Calculated properties

Crystal	Space group	System	Theory	Remark	Result	experiment
BaSrLi2Sb2	P-3m1	-	PET-MAD-S 1.6 (machine-learned potential)	-	formation energy -1.15 eV per atom	-
intermetallic NbPt5Pd2	I4/mmm	-	PET-OMAD-S (machine-learned potential)	-	bulk modulus 236 GPa	-
Hf2ZrSiO8	P-42m	-	LDA	-	volume 10.1 Å³ per atom	-
rhombohedral moly disulfide	-	[11-20]–[0001] shear strain: +6.75%	LDA (VWN)	-	theoretical smallest direct gap 1.772 eV	-
FeCaSrRaS6	F-43m	in the ferromagnetic phase	PBEsol	-	lattice constant a 9.683 Å; density 4.403 g/cm³; mean distance to the nearest neighbour 2.507 Å	-
ordered Cd0.2Hg0.8Te	I-4	-	vdW-DF2	without LO-TO splitting	highest zone-center phonon frequency 122 cm⁻¹	Cd0.2Hg0.8Te (alloy, F-43m): highest zone-centre phonon 151.5 cm⁻¹ (film, 300 K, far-infrared reflectivity)
paraelectric lithium metaniobate	-	-	r2SCANh	-	theoretical smallest direct gap 3.899 eV	LiNbO3 (R3c): smallest direct gap 4.0 eV (single crystal, 298 K, direct transition)
hcp Ar	P63/mmc	-	r2SCAN+rVV10	-	volume 33.7 Å³ per atom	-
MgCdHgS3 (magnesium cadmium mercury sulfide)	C2221	-	HSE06	-	theoretical smallest direct gap 2.115 eV	-
AgCd2AlSe4 (silver cadmium aluminum selenide)	Cm	-	HSE06	-	theoretical band gap 1.23 eV	-
intermetallic Pd12AuSn3	P4/mmm	uniaxial strain ε = +2% along [001]	r2SCAN	-	mean transverse strain -0.811 %	-
AuGaSTe	P3m1	on the lattice of InGaSTe	LDA	-	density of states within about 0.2 eV of the Fermi level 0.392 states/eV per atom	-
Cs3K2AgSb2 (cesium potassium silver antimonide)	R-3m	-	PBEsol	doubtful	hole mass (harmonic mean over directions) 1.174 m_e	-
fluorite-type In2Au	-	(110) biaxial strain, ε = -1.5%	TM	doubtful	energy relative to the unstrained cell 2.547 meV/atom	-
Zn6S5Te	C2	-	r2SCAN	-	mean electron effective mass 0.19 electron masses	-
Fe3RhSi4 (iron rhodium silicide)	R3	-	MN15-L	-	net magnetic moment 0.51 μB per atom	-
Kr (krypton)	Im-3m	at 2 GPa	optB86b-vdW	-	volume 36.0 Å³ per atom	-
H8N2ClF	F-43m	at 5 GPa	r2SCAN	-	volume 6.9 Å³ per atom	-
Li2TiF6	P42/mnm	at 3 GPa	PET-OMat-S (machine-learned potential)	-	volume 10.5 Å³ per atom	Li2TiF6 (P42/mnm) at ambient pressure: volume 10.64 Å³/atom (diffraction)
Ti3GeO	Pm-3m	-	SevenNet-0 (machine-learned potential)	-	volume 13.3 Å³ per atom	-
NaLi2AgI4 (sodium lithium silver iodide)	Ama2	-	r2SCAN+D3(BJ)-ATM	-	formation energy -1.28 eV per atom	-
ordered Zr0.5Ti0.5N	P3m1	-	PBEsol	-	volume 10.6 Å³ per atom	-
Hf4NbWN6 (hafnium niobium tungsten nitride)	Amm2	-	HSE06	-	theoretical band gap 0.00 eV	-
PdTlSe (palladium thallium selenide)	C2/m	-	PET-OMat-S (machine-learned potential)	without LO-TO splitting	highest zone-center phonon frequency 223 cm⁻¹	-
Ca3SeO6	R-3	-	HSE06	-	volume 12.2 Å³ per atom	-
BaNiSe2O8	R-3	-	MS0	-	net magnetic moment 0.17 μB per atom	-
α-hexalithium uranate	-	-	PBEsol	-	formation energy -2.43 eV per atom	-
RbPaF6 (rubidium protactinium fluoride)	Cmme	-	r2SCAN+D3(BJ)	-	lattice constant a 7.956 Å; lattice constant b 11.05 Å; lattice constant c 6.953 Å; density 4.679 g/cm³; mean distance to the nearest neighbour 2.266 Å; shortest distance from F to its first shell of neighbours 2.116 Å	a = 8.048, b = 12.025, c = 5.861 Å (X-ray diffraction, on the paper's own axes)
KCoF3 (potassium trifluorocobaltate(II))	P4/mmm	uniaxial strain ε = +1.5% along [001]	PBEsol	-	volume 13.1 Å³ per atom	unstrained KCoF3 (Pm-3m): volume 13.49 Å³/atom (diffraction)
ordered Zr0.75Ti0.25Bi	P3m1	-	SevenNet-l3i5 (machine-learned potential)	-	lowest optical phonon at the zone centre (negative if imaginary) 59.45 cm⁻¹	-
Nb4ZrC3	P63/mmc	-	PBEsol	-	formation energy -0.54 eV per atom	-
Hf3Mo4N7 (hafnium molybdenum nitride)	C2/m	-	MACE-MPA-0 (machine-learned potential)	without LO-TO splitting	highest zone-center phonon frequency 601 cm⁻¹	-